First-principles data

Crystal & Space group & Method & Formation energy from the elements [eV/atom] & lab value \\
\hline
PbCuAsO$_{4}$ & P$\bar{1}$ & DFT (r2SCAN) & -1.23 & - \\
calcium metagermanate (CaGeO$_{3}$) & Cmcm & r²SCAN+rVV10 & -2.52 & CaGeO3 (P-1): formation enthalpy = -1280 kJ/mol, or -2.66 eV/atom (298 K, thermochemical tables) \\
europium(II) hydride (EuH$_{2}$) & Pnma & DFT (r2SCAN) & -0.69 & - \\
Rb$_{2}$Sn$_{2}$O$_{3}$ & R$\bar{3}$m & r²SCAN+rVV10 & -1.62 & - \\